Rh2SrO6 in #162 was studied in WC, where its volume per atom equals 14 Å³ per atom. Within mBEEF, Mg5PdIn2 in I4/mmm is found to have a volume per atom of 20 Å³ per atom. Co4Fe in R-3m was studied in DFT (r2SCAN), where its volume per atom equals 11 Å³ per atom. VNi2 in I4/mmm was studied in r²SCAN+rVV10, where its volume per atom equals 11 Å³ per atom. When VNi2 (Immm) is measured, the volume is 11.57 Å³/atom (diffraction). Within DFT (r2SCAN), GaInYN3 in #44 is found to have a volume per atom of 12 Å³ per atom. TiSTe in I212121 was studied in DFT (PBEsol), where its volume per atom equals 28 Å³ per atom. dicobalt phosphide (Co2P) in #139 was studied in hybrid DFT (HSE06), where its volume per atom equals 11 Å³ per atom. When Co2P (Pnma) is measured, the volume is 10.92 Å³/atom (diffraction). Within PET-OMat-S (machine-learned potential), Ga5NiU in #123 (remark: not the ground state) is found to have a volume per atom of 18 Å³ per atom. Experimentally, it has a volume of 17.32 Å³/atom (diffraction).